Calculated properties

Q: What does rev-vdW-DF2 give for SbB3N4 (Pmm2)?
A: The volume per atom is 13 Å3/atom.

Task: estimate the MEAM (force field) result for trigonal C1 Si2 (P3m1) (under 4 GPa).
Answer: volume per atom 12 Å3/atom

Task: estimate the DFT (r2SCAN) result for cubic ordered Mg0.75Zn0.25O (Pm-3m).
Answer: volume per atom 9 Å3/atom

Q: What does DFT-PBEsol give for orthorhombic tin vanadium germanide SnVGe2 (Pmm2)?
A: The volume per atom is 22 Å3/atom.

Q: What does SevenNet-l3i5+D3(BJ) (machine-learned potential) give for rhombohedral Li1 O3 P1 (R3m)?
A: The volume per atom is 14 Å3/atom.
Measurements on Li1 O3 P1 (P21/c) find a volume of 11.91 Å³/atom (diffraction).

Q: What does PET-OMat-S+D3(BJ) (machine-learned potential) give for rhombohedral lithium tantalum niobium oxide Li2TaNbO6 (R-3) (under 2 GPa)?
A: The volume per atom is 11 Å3/atom.

Task: estimate the DFT-PBE result for B2 GdCu (under 4 GPa).
Answer: volume per atom 21 Å3/atom
In the lab, GdCu (Pm-3m) at ambient pressure shows a volume of 21.47 Å³/atom (diffraction).

Task: estimate the DFT-PBEsol result for hexagonal ordered Hf0.5Zr0.5Ni3 (P-6m2) (-1.5% equibiaxial strain in (10-10)).
Answer: volume per atom 12 Å3/atom

Q: What does DFT (LDA) give for hcp Pd?
A: The volume per atom is 14 Å3/atom.
Experimentally, Pd (Fm-3m) has a volume of 14.71 Å³/atom (diffraction).

Q: What does DFT-PBEsol give for orthorhombic ordered Ge0.5Si0.5O2 (P21212) (+2.4% equibiaxial strain in (100))?
A: The volume per atom is 9 Å3/atom.

Q: What does DFT (r2SCAN) give for cubic ordered Al0.75In0.25 (Pm-3m)?
A: The volume per atom is 18 Å3/atom.

Q: What does revTPSS give for InScO3 (R32)?
A: The volume per atom is 13 Å3/atom.

Task: estimate the Tersoff (force field) result for trigonal C5 Si1 (P3m1) (-1.5% equibiaxial strain in (0001)).
Answer: volume per atom 8 Å3/atom

Q: What does MACE-MPA-0 (machine-learned potential) give for tetragonal Ag2 K1 P1 S4 (I-42m)?
A: The volume per atom is 23 Å3/atom.
As measured, Ag2 K1 P1 S4 (I-42m) has a volume of 22.56 Å³/atom (diffraction).

Q: What does MACE-MPA-0 (machine-learned potential) give for orthorhombic intermetallic RuCo3Ni2 (Pmmm)?
A: The volume per atom is 12 Å3/atom.

Q: What does DFT (LDA) give for InBN2 (Amm2)?
A: The volume per atom is 11 Å3/atom.

Q: What does PET-OMAD-S (machine-learned potential) give for Cu (+2% equibiaxial strain in (001))?
A: The volume per atom is 11 Å3/atom.
In experiments on unstrained Cu (Fm-3m), the volume is 11.60 Å³/atom (diffraction).

Task: estimate the WC result for cubic intermetallic Cu2NiAl (F-43m).
Answer: volume per atom 12 Å3/atom

Task: estimate the r²SCAN+rVV10 result for zincblende BSb.
Answer: volume per atom 18 Å3/atom

Task: estimate the DFT-PBEsol result for L12 PtPd3 (Pm-3m).
Answer: volume per atom 15 Å3/atom

Task: estimate the WC result for Li6CoMnN4 (I222) (+0.75% biaxial strain in the (001) plane) (remark: doubtful).
Answer: volume per atom 9 Å3/atom

Q: What does DFT (r2SCAN) give for beta′-AgZn?
A: The volume per atom is 16 Å3/atom.
In the lab, it shows a volume of 15.72 Å³/atom (diffraction).

Task: estimate the DFT (LDA) result for trigonal hafnium tin oxide HfSnO4 (P-3m1) (-2% equibiaxial strain in (0001)).
Answer: volume per atom 13 Å3/atom

Task: estimate the DFT-PBEsol result for trigonal ordered Cd0.5Zn0.5S (P3m1).
Answer: volume per atom 22 Å3/atom

Task: estimate the DFT-PBE result for trigonal ordered Mg0.5Zn0.5Se (P3m1).
Answer: volume per atom 25 Å3/atom

Q: What does SevenNet-0 (machine-learned potential) give for monoclinic C1 Li2 O3 (C2/m)?
A: The volume per atom is 9 Å3/atom.
Measurements on C1 Li2 O3 (C2/c) find a volume of 9.74 Å³/atom (diffraction).

Task: estimate the PET-OMAD-S (machine-learned potential) result for orthorhombic zirconium tantalum silicide ZrTaSi2 (Pmc21).
Answer: volume per atom 16 Å3/atom

Task: estimate the DFT-PBE result for MnP-type PtGe.
Answer: volume per atom 17 Å3/atom
Experimentally, PtGe (Pnma) has a volume of 16.08 Å³/atom (diffraction).

Q: What does DFT-PBE give for rhombohedral lithium silver chloride Li4AgCl5 (R-3m) (under uniaxial strain of +1% in the [11-20] direction)?
A: The volume per atom is 18 Å3/atom.

Q: What does LAK give for α-Sn?
A: The volume per atom is 38 Å3/atom.
Experimentally, it has a volume of 34.19 Å³/atom (diffraction).

Task: estimate the r²SCAN+D3(BJ) result for rhombohedral Bi1 Sb1 Se1 Te2 (R3m).
Answer: volume per atom 32 Å3/atom

Task: estimate the PET-OMAD-S (machine-learned potential) result for orthorhombic Ge1 O4 Ti1 (Cmmm) (+0.5% equibiaxial strain in (010)).
Answer: volume per atom 10 Å3/atom